DFT results

Compound, Space group, Case, Theory, Remark, Result, lab value
YAuCuIn, -, "thin film exposing the (110) face, roughly 10 angstroms thick", DFT (LDA), -, work function φ 3.6 eV, -
RbZn2BO3Cl2, R32, -, WC, -, computed largest energy gap near the Fermi level 3.874 eV; computed HOMO-LUMO energy gap ΔEHL 3.874 eV, optical gap 6.25 eV (UV absorption edge)
Pb5S2Se3, C2/m, -, DFT (r2SCAN), -, cell parameter a 7.466 Å; lattice parameter b 4.310 Å; unit-cell parameter c 17.77 Å, -
La2W2O9, P-1, "titanium substituting for lanthanum (site 1 of 2), 1 of 4 replaced", DFT (r2SCAN), -, total spin magnetic moment of the cell 1 μ_B; highest spin magnetic moment among all atomic sites 0.682 μ_B, -
NbV7Pd, Imm2, -, DFT (r2SCAN), -, mean V–neighbor distance (8 nearest neighbors) 2.612 Å, -
La4Ni3Pt3Mn2Si8, C2, -, SevenNet-l3i5 (machine-learned potential), -, GH 42.46 GPa; Young's modulus E in the Hill approximation 112.2 GPa; frequency of the highest optical mode at Γ in the computed cell 366.9 cm-1; formation energy referenced to the P-4m2 phases of La2Ni3MnSi4 and La2Pt3MnSi4 -12.21 meV/atom; Poisson's ratio (Voigt–Reuss–Hill average) 0.322; polycrystalline longitudinal sound velocity 4.497 km/s, -
TaCrN, P31m, -, DFT-PBEsol, -, atomic volume 11 Å³ per atom, -
Ag2AlAsS4, P1, -, DSH, -, computed largest energy gap near the Fermi level 2.053 eV; computed HOMO-LUMO energy gap ΔEHL 2.053 eV, -
Pd3CuGa2, C2/c, "silver substituting for copper, 1 of 4 replaced", DFT (r2SCAN), -, cell parameter a 7.332 Å; lattice parameter b 13.26 Å; unit-cell parameter c 5.155 Å; mean dopant–neighbour distance over the 12 closest atoms 2.755 Å; relative change in volume per atom 1.763 %, -
V11Pt, Immm, "(001) surface, 18.7 Å film", hybrid DFT (HSE06), doubtful: it includes the strain energy of another functional's geometry, surface energy σ 3.1 J/m2, -
GaAl2N2As, P1, "neutral aluminum antisite on the arsenic site (site 2 of 2), 24-atom host supercell", hybrid DFT (HSE06), -, density of states within about 0.4 eV of the Fermi energy 0.061 states/eV per atom, -
Ca2IrRhZn4, Amm2, -, HSEsol+SOC, -, density of states within about 0.4 eV of the Fermi energy 0.355 states/eV per atom, -
BaPtZnIn, R3m, -, DFT (r2SCAN), -, cell parameter a 4.506 Å; unit-cell parameter c 18.20 Å; density 7.983 g/cm^3; average nearest-neighbor distance 2.884 Å; shortest interatomic contact 2.602 Å, -
VReCoPt, P2/m, -, MACE-MPA-0 (machine-learned potential), -, GH 136.8 GPa; Young's modulus E in the Hill approximation 351.3 GPa; Poisson's ratio (Voigt–Reuss–Hill average) 0.284; polycrystalline longitudinal sound velocity 5.461 km/s; polycrystalline transverse sound velocity 3.001 km/s; ΘD (elastic) 419.1 K, -
Sr3Fe3Si2NbO14, P321, "indium substituting for silicon, 1 of 6 replaced", r²SCAN0, "not the ground state; doubtful: the k-mesh, or the interpolation on it, may be too coarse", computed largest energy gap near the Fermi level 2.900 eV; computed HOMO-LUMO energy gap ΔEHL 0.917 eV, -
W3PN2, P-62c, -, vdW-DF2, -, density of states within about 0.4 eV of the Fermi energy 0.506 states/eV per atom, -
RuPdAs, F-43m, -, PET-OMAD-S (machine-learned potential), -, bulk modulus K 190 GPa, -
TiPdIn, P63/mmc, -, hybrid DFT (HSE06), -, computed energy band gap 0.0 eV, -
SnGeSi10, Pmm2, "Bi substituting for Sn, 1 in 4", hybrid DFT (HSE06), -, computed largest energy gap near the Fermi level 0.703 eV; computed HOMO-LUMO energy gap ΔEHL 0.000 eV, -
Ca4NBiSe, Cmcm, "neutral bismuth antisite on the selenium site, 28-atom host supercell", vdW-DF3-opt1, -, computed largest energy gap near the Fermi level 0.710 eV; computed HOMO-LUMO energy gap ΔEHL 0.000 eV, -
InSc3O6, Cm, "zinc substituting for scandium (site 1 of 3), x_Zn = 16.7%", DFT (r2SCAN), -, total spin magnetic moment of the cell 1 μ_B; highest spin magnetic moment among all atomic sites 0.215 μ_B, -
Ba2CaTaO6, C2/m, "(010) slab, d_slab = 5.9 Å", HISS, -, density of states within about 0.2 eV of the Fermi energy 0.620 states/eV per atom, -
ordered AlP0.25As0.25Sb0.5, I-4, "neutral missing antimony atom (site 2 of 2), 40-atom cell, chemical potentials of the pure elements", r²SCAN+D3(BJ), -, formation energy E_f 4.2 eV, -
CoPd5, Cmmm, "(100) slab, d_slab = 7.6 Å", DFT-PBEsol, -, density of states within about 0.2 eV of the Fermi energy 1.556 states/eV per atom; highest spin magnetic moment among all atomic sites 2.232 μ_B, -
B19 MoRh, -, "(001) slab, d_slab = 9.6 Å", DFT (r2SCAN), -, average nearest-neighbor distance 2.686 Å; film thickness t from the outermost nuclear positions 7.808 Å; shortest interatomic contact 2.679 Å, -
ordered Ta0.5Nb0.5W0.5Mo0.5, F-43m, -, DFT-PBEsol, -, density of states within about 0.2 eV of the Fermi energy 0.601 states/eV per atom; mean carrier speed at the Fermi energy 7.779 10⁵ m/s, -
IrNiCu2Ag3, Cm, -, HISS, -, density of states within about 0.4 eV of the Fermi energy 0.348 states/eV per atom; formation energy referenced to the Cm phases of IrNiCu5 and IrNiAg5 57.90 meV/atom, -
dicalcium cuprate, Immm, "(100) slab, d_slab = 6.5 Å", DFT-PBEsol, -, density of states within about 0.2 eV of the Fermi energy 0.252 states/eV per atom, -
TiMoGe4, C2/m, "scandium substituting for titanium, 1 of 6 replaced", hybrid DFT (HSE06), -, substitution energy E_sub 0.3 eV, -
Hf4NiAl, P4/mcc, "(101) slab, d_slab = 8.1 Å", hybrid DFT (HSE06), -, density of states within about 0.2 eV of the Fermi energy 0.739 states/eV per atom, -
BaBF5, Pmn2_1, "germanium substituting for boron, 1 of 4 replaced", evGW@r²SCAN, doubtful, computed largest energy gap near the Fermi level 5.933 eV, -
ordered Mg0.5Cd0.25Zn0.25Te, Cm, -, optPBE-vdW, -, computed largest energy gap near the Fermi level 1.464 eV; computed HOMO-LUMO energy gap ΔEHL 1.464 eV, -